Simulation summary

r2SCAN+rVV10 gives RuOF (P3m1) a magnetic moment per atom of 0.33 μ_B/atom. PBEsol gives Hf3Bi2 (R-3m) (remark: without LO-TO splitting) a highest phonon wavenumber at q = 0 (without LO–TO splitting) of 162 cm-1. r2SCAN+rVV10 gives CoY (Cmcm) (in the YGe lattice) a magnetic moment per atom of 0.37 μ_B/atom. Experimentally, CoY (amorphous) has a saturation moment per atom of 0.3 μB (film, 4.2 K). r2SCAN predicts that chalcopyrite MgSiAs2 (I-42d) (remark: without LO-TO splitting) has a highest phonon wavenumber at q = 0 (without LO–TO splitting) of 393 cm-1. LDA gives Ge$_4$S$_2$SeTe (Cm) (under an applied pressure of 1 GPa) (remark: doubtful: the gap is so narrow that the bands may be crossed or inverted) a theoretical band gap of 0.07 eV. PET-OMat-S (machine-learned potential) predicts that Zn$_3$PbSe$_2$Te$_2$ (Cm) has a lowest zone-centre optic mode frequency (negative when imaginary) of -93.45 cm-1. HISS predicts that In$_4$HgAs$_4$Te (R3m) has a V/N of 29.1 Å³/atom. PBEsol predicts that monoclinic H$_2$CdO$_2$ ((001) in-plane biaxial strain of +3%, no out-of-plane cell relaxation) has a lowest zone-centre optic mode frequency (negative when imaginary) of 70.54 cm-1, a relative permittivity ε$_r$ (electronic contribution, averaged over directions) of 3.599 and a directionally averaged long-wavelength refractive index of 1.897. Experimentally, unstrained H2CdO2 (P-3m1) has a refractive index of 1.7 (at 589 nm, least principal value). rVV10 predicts that gallium(I) bromide (C2/m) (in the GaCl lattice) has an average distance from each atom to its closest neighbor of 2.526 Å and an average distance from the Br site to its 2 nearest neighbors of 2.573 Å. HSE06 gives AuV (Cmmm) an average DOS within approximately ±0.2 eV of the Fermi level of 0.740 states/eV per atom and an average v$_F$ of 3.432 10⁵ m/s. r2SCAN50 gives CoNbSi (F$\bar{4}$3m) (under uniaxial strain of +3% in the [111] direction) a theoretical direct band gap of 3.682 eV. PET-OMat-S (machine-learned potential) predicts that PtNb$_4$ (R$\bar{3}$m) has an elastic stiffness c44 of 60.18 GPa, a Hill-averaged Poisson ratio of 0.357, a longitudinal sound velocity v$_l$ (polycrystalline) of 5.002 km s⁻¹, a transverse acoustic velocity v$_T$ in polycrystalline form of 2.359 km s⁻¹ and a Debye temperature derived from elastic moduli of 303.3 K. r2SCAN gives calcium fluoride (Fm$\bar{3}$m) (uniaxial ε_[110] = +2%, ε$_⊥$ = 0) a static k value of 7.6. Measurements on CaF2 (Fm-3m) find a static permittivity of 6.8 (at 300 K, by the method of substitution, on single crystals). r2SCAN gives IrCoRu$_2$Mo$_2$Si$_6$ (Fmm2) a lattice parameter a of 7.944 Å, a b lattice parameter of 8.037 Å, a c-axis length of 11.38 Å, a density ρ of 7.442 g/cm3, an average distance from each atom to its closest neighbor of 2.385 Å and a smallest first-neighbour distance of iridium of 2.478 Å. PBEsol predicts that ZnRbAs (P4/nmm) has a lowest zone-centre optic mode frequency (negative when imaginary) of 54.12 cm-1. MACE-MPA-0 (machine-learned potential) gives AlZr$_4$C$_2$Sb (P$\bar{6}$m2) a V/N of 17.5 Å³/atom. HISS gives Pb2HfZrO6 (P1) (remark: without LO-TO splitting) a highest phonon wavenumber at q = 0 (without LO–TO splitting) of 811 cm-1. r2SCAN gives InScGd$_2$O (P4/mmm) (remark: not the ground state) an average DOS within approximately ±0.2 eV of the Fermi level of 0.395 states/eV per atom, a spin polarization near the Fermi level of 20.58 % and a largest on-site spin moment of 7.003 μB. r2SCAN predicts that RhNbZr$_2$ (P4/mmm) has a V/N of 18.9 Å³/atom. r2SCAN predicts that YCuGe (P63mc) (remark: doubtful) has an average DOS within approximately ±0.2 eV of the Fermi level of 0.347 states/eV per atom, a G$_H$ of 60.69 GPa, a VRH Young's modulus of 150.4 GPa, an elastic stiffness c11 of 211.8 GPa, an elastic stiffness c12 of 58.52 GPa and an elastic stiffness c13 of 61.63 GPa. HSEsol predicts that SmNi2P2 (Fmmm) has a magnetic moment per atom of 0.00 μ_B/atom. HSE06 gives SnLaMg (P6$_3$/mmc) an E$_{form}$ of -0.70 eV per atom. r2SCAN predicts that M'-gadolinium tantalate has a largest on-site spin moment of 6.929 μB. SCAN gives Pb2GeSn (Pmm2) (remark: doubtful: it includes the strain energy of another functional's geometry) an E$_{form}$ of 0.11 eV per atom.